Experimentally, CdTe (P63mc) has a band gap of 1.47 eV (film, UV-Vis absorption). When wurtzite CdTe (space group P63mc, hexagonal) (shear strain of +2.25% between the [0001] and [1-100] directions) is calculated with PBE0, the calculated bandgap is 1.9 eV.
We ran r2SCAN meta-GGA on ordered Sn0.5Si0.5O2 (space group I-4, tetragonal) and found that its calculated bandgap is 4.1 eV.